Simulation summary

| crystal | symmetry | case | functional | remark | result | measured |
|---|---|---|---|---|---|---|
| Ge3Pt8Si5 | Pm | - | PBE | - | electronic DOS in a window of about ±0.4 eV centered on the Fermi energy 0.280 states/eV per atom | - |
| CuLaO4Sr | I4mm | (100) slab, t_film = 7.6 Å | r2SCAN | - | electronic DOS in a window of about ±0.2 eV centered on the Fermi energy 0.250 states/eV per atom | - |
| Mo2S3Se3W | Cm | - | rev-vdW-DF2 | - | computed minimum direct band gap 1.353 eV | - |
| C2IY3 | P-3m1 | (11-20) slab, t_film = 3.7 Å | PBE | - | computed band gap 0.0 eV | - |
| B3 magnesium selenide | - | Au(Mg) defect, 1 of 27 replaced | PBEsol+D3 | - | total spin moment ms of the cell 0.996 Bohr magnetons; maximum spin magnetic moment on a single atom 0.238 Bohr magnetons | - |
| Ga4AlP5 | Imm2 | (100) surface, 5.8 Å film | PBE | - | surface energy per unit area 0.8 J/m^2 | - |
| hafnium zirconate | Cmmm | - | MACE-MPA-0 (machine-learned potential) | - | formation enthalpy -3.6 eV/atom | - |
| TiSn2SSe5 | P3m1 | Cl substituting for Se (site 5 of 5), 1 in 20 | PBE+D3(BJ) | - | substitution energy E_sub -0.8 eV | - |
| WC-type niobium(III) nitride | - | (11-20) slab, t_film = 8.9 Å | PBEsol | - | electronic DOS in a window of about ±0.2 eV centered on the Fermi energy 0.554 states/eV per atom | - |
| AgAl2Co | P4/mmm | - | PBE | - | formation enthalpy -0.3 eV/atom | - |
| Pt2S2SeTe | P3m1 | - | LDA | - | electronic DOS in a window of about ±0.4 eV centered on the Fermi energy 0.275 states/eV per atom | - |
| alpha-cristobalite-like carbon dioxide | - | (100) slab, t_film = 6.1 Å | HSE06@PBE | - | computed minimum direct band gap 7.277 eV | - |
| LiGaSe2 | - | (11-20) film, about 8 Å thick (on the ordered crystal's own axes) | PBEsol | - | valence band maximum below the vacuum level 5.8 eV | - |
| stishovite (silicon(IV) oxide) | P42/mnm | (001) slab, t_film = 6.7 Å | HSE06@PBE | - | computed band gap 4.3 eV | bulk SiO2 (P42/mnm): optical gap 8.75 eV (single crystal, 290 K, optical absorption threshold) |
| SSeW | P3m1 | two-dimensional (2D) nanosheet, 3-layer slab | PBE+D3(BJ) | - | mean nearest-neighbour distance 2.453 angstrom; thickness between the outermost atoms 15.69 angstrom; average interlayer distance d 6.185 angstrom | - |
| InN5Sc2Y2 | R3m | Y(Sc)^{0} defect (site 1 of 2), supercell size: 30 atoms | r2SCAN | - | mean radial displacement of the defect's first coordination shell (positive outward) 0.067 angstrom; maximum displacement of a host atom from its unrelaxed position 0.077 angstrom | - |
| Ga2NP | P3m1 | neutral Ga vacancy (site 4 of 6), 36-atom cell | PBE | - | maximum displacement of a host atom from its unrelaxed position 0.441 angstrom | - |
| MoW4 | Fmmm | (010) slab, t_film = 8.9 Å | PBE | - | electron work function 4.8 eV | - |
| NiPd3Sn4Zr4 | P-43m | - | PET-OMat-S (machine-learned potential) | - | transverse sound velocity vt of the polycrystalline aggregate 2.710 km/s; ΘD (elastic) 325.3 K | - |
| AgAsSr | P63/mmc | Cd(Ag) defect, 1 of 8 replaced | SevenNet-l3i5 (machine-learned potential) | - | substitution energy E_sub 0.2 eV | - |
| SeSn2Te | P4/mmm | - | PBE | doubtful | shear modulus (VRH average) 27.49 GPa; aggregate Young's modulus Y (VRH) 68.52 GPa; ΔE_mix vs. Fm-3m SnTe and Fm-3m SnSe 29.62 meV atom⁻¹; polycrystalline Poisson's ratio ν (Hill average) 0.246; isotropic aggregate VP 3.670 km/s; transverse sound velocity vt of the polycrystalline aggregate 2.129 km/s | - |
| HfTaCN | P1 | neutral Ta vacancy (site 2 of 3), 24-atom cell | PBEsol | - | electronic DOS in a window of about ±0.4 eV centered on the Fermi energy 0.292 states/eV per atom | - |
| HfN5Ti4 | R-3m | P(N) defect (site 2 of 3), 1 of 20 replaced | r2SCAN | - | substitution energy E_sub 3.8 eV | - |
| CdSSeZn | P3m1 | Ga(Cd) defect (site 1 of 3), 1 of 9 replaced | PBEsol | - | substitution energy E_sub 0.9 eV | - |